WZ InAs by GGA-PBE -> density 5.316 g/cm³, mean distance to the nearest neighbour 2.678 Å, lattice constant a 4.368 Å, lattice constant c 7.175 Å, mean distance from the As site to its 4 nearest neighbours 2.680 Å [observed: a = 4.274 Å (wurtzite); InAs (sphalerite, F-43m): density = 5.66 g/cm³]
trigonal Al1 Ga1 P2 (P3m1, trigonal), +1.6% [0001] uniaxial strain by GFN1-xTB (tight binding) -> volume 22.1 Å³ per atom
β-tin Si by SCAN -> volume 15.0 Å³ per atom [observed: Si (Fd-3m): volume = 20.02 Å³/atom (300 K, diffraction)]
trigonal Se (P3_221, trigonal) by PBE+D3(BJ) -> energy relative to the P3121 structure -0.01 meV/atom